Computed values

When GaAs is calculated with PET-MAD-S 1.6 (machine-learned potential), the G_H is 40.58 GPa, the VRH Young's modulus is 100.2 GPa, the elastic constant C11 is 100.3 GPa, the elastic constant C12 is 44.02 GPa, the elastic constant C44 is 51.88 GPa and the Hill-averaged Poisson ratio is 0.234. Experiment gives it a shear modulus of 48.7 GPa, a Young's modulus of 119 GPa (single crystal), a C11 of 119 GPa (zincblende, 300 K, recommended value), a C12 of 56.6 GPa (zincblende), a C44 of 59.4 GPa (zinc blende) and a Poisson's ratio of 0.23. When the ordered Hf0.5Ti0.5O2 (100) surface in C2/m (t_film = 18.1 Å) is calculated with WC, the CBM depth below vacuum is 3.66 eV. We ran GGA-PBEsol on the wurtzite AgBr (11-20) surface (t_film = 8.7 Å) and found that its CBM depth below vacuum is 4.43 eV. Experiment gives AgBr (Fm-3m) an electron affinity of 3.5 eV. When TaSi3C4 in P3m1 is calculated with GGA-PBEsol, the cell parameter a is 3.145 angstrom, the lattice constant c is 10.54 angstrom, the density is 5.761 g/cc, the average nearest-neighbor distance is 1.916 angstrom and the shortest nearest-neighbor distance is 1.886 angstrom. We ran GGA-PBEsol on the SnCdNa2Te4 (100) surface in I-42m (t_film = 4.1 Å) and found that its CBM depth below vacuum is 4.17 eV. When the Co2ReWP2 (100) surface in Pmn21 (t_film = 7.6 Å) is calculated with GGA-PBE, the workfunction is 4.96 eV. We ran GGA-PBE on a neutral Mo-on-Cr antisite in MoCrC2 in P63/mmc (32-atom cell) and found that its density of electronic states g(E) within roughly 0.4 eV on either side of the Fermi level is 0.372 states/eV per atom. When a 2D slab of orthorhombic GeS (1 layer thick) is calculated with r2SCAN+rVV10, the CBM depth below vacuum is 3.29 eV. When GeS (Pnma) is measured, the electron affinity is 4.11 eV (photoemission ionisation energy minus band gap). We ran GGA-PBEsol on Cd-site In (In_Cd) in CdTe in I-4m2 (+0.75% biaxial strain in the (001) plane, 1/16 doping) and found that its cell parameter a is 4.628 angstrom, its lattice constant c is 6.472 angstrom, its avg. dopant–NN distance (4 neighbors) is 2.913 angstrom and its change in cell volume per atom is 0.993 %. We ran r2SCAN+D3(BJ) on the (100) facet of low cristobalite (SiO2) (t_film = 7.6 Å) and found that its calculated band gap is 6.52 eV. In experiments on bulk SiO2 (phase not stated), the band gap is 9.0 eV (indirect). We ran r²SCAN on In substituting for Zn (site 1 of 5) in MgZn5O6 in Cm (1 in 15) and found that its cell parameter a is 11.93 angstrom, its b-axis lattice constant is 3.269 angstrom, its lattice constant c is 7.693 angstrom, its avg. dopant–NN distance (4 neighbors) is 2.086 angstrom and its change in cell volume per atom is 2.453 %. When As-site Te (Te_As) in a sheet of Fe2AsI (x_Te = 25%) is calculated with GGA-PBE, the density of electronic states g(E) within roughly 0.4 eV on either side of the Fermi level is 0.621 states/eV per atom, the spin polarization around the Fermi energy is -17.87 %, the total spin moment per cell is 22.32 μ_B and the highest spin magnetic moment among all atomic sites is 2.695 μ_B. We ran PET-MAD-S 1.6 (machine-learned potential) on SnGe4C in P3m1 and found that its volume is 21.0 Å^3/atom. When O-site N (N_O) (next to 1 Ge and 2 Si) in ordered Ge0.5Si0.5O2 in Pmn21 (x_N = 12.5%) is calculated with HSE06@PBE, the calculated electronic gap between occupied and empty levels is 2.660 eV, the total spin moment per cell is 1 μ_B and the highest spin magnetic moment among all atomic sites is 0.303 μ_B. When Fe3Re in P63/mmc is calculated with PET-OMat-S (machine-learned potential), the volume is 11.5 Å^3/atom. When the (010) surface of CoP2 in P21/c (8.3 Å film) is calculated with PET-MAD-S 1.6+D3(BJ) (machine-learned potential), the E_surf is 2.01 J/m². When PdK2Br4 in P4/mmm is calculated with PET-OMat-S (machine-learned potential), the volume is 36.1 Å^3/atom. As measured, it has a volume of 33.79 Å³/atom (diffraction). We ran GGA-PBE on B substituting for Si in Ge3Si3N8 in P-6 (1 in 6) and found that its cell parameter a is 7.832 angstrom, its lattice constant c is 2.986 angstrom, its avg. dopant–NN distance (4 neighbors) is 1.624 angstrom and its change in cell volume per atom is -2.322 %. We ran MACE-MPA-0 (machine-learned potential) on Hf3La4O12 in R-3 and found that its G_H is 72.62 GPa, its VRH Young's modulus is 186.9 GPa, its elastic constant C11 is 289.9 GPa, its elastic constant C12 is 133.3 GPa, its elastic constant C13 is 92.24 GPa and its elastic constant C33 is 168.8 GPa. We ran AM05 on Ta2ZrC3 in P-3m1 and found that its density of electronic states g(E) within roughly 0.4 eV on either side of the Fermi level is 0.281 states/eV per atom. When the NiTiSi4 (101) surface in P4/mmm (t_film = 12.6 Å) is calculated with r²SCAN, the average nearest-neighbor distance is 2.365 angstrom, the film thickness (nucleus to nucleus) is 11.06 angstrom and the shortest nearest-neighbor distance is 2.304 angstrom. We ran r2SCAN+D3(BJ) on the (001) surface of PbF2 in P41212 (12.1 Å film) (remark: doubtful: it includes the strain energy of another functional's geometry) and found that its E_surf is 0.48 J/m². We ran HSE06@PBE on the Ca2SrF6 (110) surface in Immm (t_film = 9.8 Å) and found that its CBM depth below vacuum is 1.16 eV. When the GaCsS2-mC16 (001) surface (t_film = 13.8 Å) is calculated with HSE, the calculated lowest direct bandgap is 3.687 eV. We ran DFT-LDA on the antifluorite Na2Se (110) surface in Fm-3m (t_film = 14.5 Å) and found that its ionisation energy is 4.81 eV. When a neutral Zn antisite on the Cd site (Zn_Cd) in Zn3CdMg2O6 in P3m1 (48 atoms per supercell) is calculated with HSE, the calculated largest gap near E_F is 3.130 eV and the calculated electronic gap between occupied and empty levels is 3.130 eV. When the CuPt-type GaAs0.5Sb0.5 (11-20) surface (t_film = 10.6 Å) is calculated with WC, the ionisation energy is 4.62 eV. When the CoMnV2Sb2 (11-20) surface in R3m (t_film = 4.1 Å) is calculated with GGA-PBE (remark: doubtful), the E_surf is 1.59 J/m². When Be4CuZn in F-43m is calculated with GGA-PBE, the cell parameter a is 6.109 angstrom. We ran GGA-PBEsol on WCaO4 in I41/a and found that its enthalpy of formation is -2.70 eV atom⁻¹. Measurements on WCaO4 (I41/a) find a formation enthalpy of -387 kcal/mol (298 K). When In3TiO6 in R3 is calculated with GGA-PBE, the magnetic moment per atom is 0.04 μB/atom. When a 2D slab of GeO in P4/nmm (3-layer) is calculated with HSE06@PBE, the calculated lowest direct bandgap is 2.120 eV.